Calculated properties

When ZrWO$_5$ in I4mm, #107 is calculated with PBEsol, the cell volume per atom is 19.5 Å³ per atom.
When Mn6IrFeN2 in Fm-3m (-1.2% biaxial strain in the (001) plane) is calculated with PBE, the cell volume per atom is 10.3 Å³ per atom.
We ran BLYP on IrCoNi$_2$Si$_4$ in Pm, #6 and found that its cell volume per atom is 13.5 Å³ per atom.
When silicon nitride in P6$_3$/m, #176 (at 20 GPa) is calculated with PBEsol+D3(BJ), the cell volume per atom is 9.7 Å³ per atom. Measurements on Si3N4 (P63/m) at ambient pressure find a volume of 10.39 Å³/atom (200 K, diffraction).
We ran rigid-ion Morse (force field) on ordered Zr$_{0.25}$Ti$_{0.75}$O$_2$ in Immm, #71 (+1% biaxial strain in the (001) plane) and found that its cell volume per atom is 11.3 Å³ per atom.
When MoCoNiSi3 in R3m (-0.8% biaxial strain in the (0001) plane) is calculated with PET-OMAD-S (machine-learned potential), the cell volume per atom is 13.2 Å³ per atom.
When Pb$_2$NiSe$_2$Te in P3m1, #156 is calculated with PBEsol, the cell volume per atom is 24.0 Å³ per atom.
When Mg$_4$H$_2$O$_5$ in P$\bar{3}$m1, #164 is calculated with PBE+D3(BJ), the cell volume per atom is 8.6 Å³ per atom.
We ran r2SCAN on Rb2Au2I5Cl in Cm (-2% biaxial strain in the (100) plane) and found that its cell volume per atom is 38.6 Å³ per atom.
We ran rSCAN on luzonite Ga$_{0.75}$Al$_{0.25}$As in P$\bar{4}$3m, #215 (at 6 GPa) and found that its cell volume per atom is 21.2 Å³ per atom.
When MnSnTe3 in R3 is calculated with PBE, the cell volume per atom is 29.0 Å³ per atom.
We ran CHGNet 0.3.0 (machine-learned potential) on Pb$_4$Mg$_4$S$_7$Se in Cm, #8 (+1% biaxial strain in the (100) plane) (remark: doubtful: it relaxed to a cell whose proportions differ from the given one's by over 8%) and found that its cell volume per atom is 28.1 Å³ per atom.
When ordered Hf$_{0.5}$Ti$_{0.5}$N in P4/mmm, #123 is calculated with PET-MAD-S 1.6 (machine-learned potential), the cell volume per atom is 10.7 Å³ per atom.
We ran PBEsol on Sn$_6$SiO$_8$ in P6$_3$mc, #186 and found that its cell volume per atom is 17.9 Å³ per atom. In the lab, it shows a volume of 18.77 Å³/atom (diffraction).
We ran PBE on molybdenum (at 12 GPa) and found that its cell volume per atom is 15.2 Å³ per atom. When Mo (Im-3m) at ambient pressure is measured, the volume is 15.57 Å³/atom (diffraction).
We ran SevenNet-0 (machine-learned potential) on ordered In$_{0.6}$Al$_{0.4}$As in Cm, #8 and found that its cell volume per atom is 27.0 Å³ per atom.